First-principles data

Crystal, Space group, System, Theory, Remark, Volume [Å³ per atom], experimental value
Hf2Se3Te, P3m1, -, HSE06+D3(BJ), -, 24.8, -
CuHf2As4, P-4m2, -, r2SCAN, -, 18.2, -
MgCaPCl, R-3m, -, r²SCAN+D3(BJ), -, 23.4, -
MgCd3S3Te, Pmn21, -, HSE06, doubtful: two programs disagree under PBEsol, 27.0, -
CuHg2InSe4, I-4, -0.5% biaxial strain in the (001) plane, SevenNet-0 (machine-learned potential), -, 28.0, -
Hg3MgTe4, R3m, -, PET-OMAD-S (machine-learned potential), -, 34.3, -
YBa2SbO6, R-3, -, SevenNet-l3i5+D3(BJ) (machine-learned potential), -, 15.2, -
hcp Ru, P63/mmc, +1% uniaxial strain along [1-100], HSE06, -, 13.3, unstrained Ru (P63/mmc): volume 13.55 Å³/atom (diffraction)
CrVNb4C2N4, Cm, -, optPBE-vdW, -, 10.4, -
Ba4SeS2Te, Pmmm, +1.5% [001] uniaxial strain, r2SCAN, -, 37.1, -
LiScTe2, R3m, -, PET-OMAD-S+D3(BJ) (machine-learned potential), -, 26.1, -
Pt2Mo-type Ni2Mo, Immm, -, PET-OMat-S (machine-learned potential), -, 12.3, -
MgPbS2, C2/m, -, rVV10, doubtful: it relaxed to a cell whose proportions differ from the given one's by over 8%, 22.6, -
PtPd6Cu, Fm-3m, -, optB86b-vdW, -, 14.6, -
Cd3ZnTe3S, Pmm2, -, PBEsol+D3, -, 28.5, -
Al4S4TeSe, Cm, -1.5% biaxial strain in the (100) plane, rVV10, -, 23.0, -
Ag2ScBO4, I-4, -, SevenNet-0 (machine-learned potential), -, 12.6, -
SnCoCuAu, P3m1, at 5 GPa, LDA, -, 15.6, -
Cu2AgPSe4, I-42m, -, PET-MAD-S 1.6 (machine-learned potential), -, 21.8, -
SnCu10Ge, C2/m, at 6 GPa, LDA, -, 11.7, -
AlAu, P-6m2, 3 + 3 superlattice, CHGNet 0.3.0 (machine-learned potential), -, 17.5, -
Li2ClBr, I-42d, -, r2SCAN, -, 22.6, -
PtGeTe, P213, -, optB88-vdW, -, 22.0, -
Nb (niobium), Im-3m, +2% (001) biaxial strain, PBEsol, -, 17.7, unstrained Nb (Im-3m): volume 18.56 Å³/atom (diffraction)